Calculated properties

* 4H-Ag: SevenNet-0 (machine-learned potential) volume 18.1 Å3/atom [measured: volume 18.04 Å³/atom (diffraction)]